Computed values

Q: What does GGA-PBE give for Tb3Fe5O12 in Ia-3d?
A: The mean atomic volume is 12.1 Å³/atom.
Experiment gives it a volume of 12.02 Å³/atom (diffraction).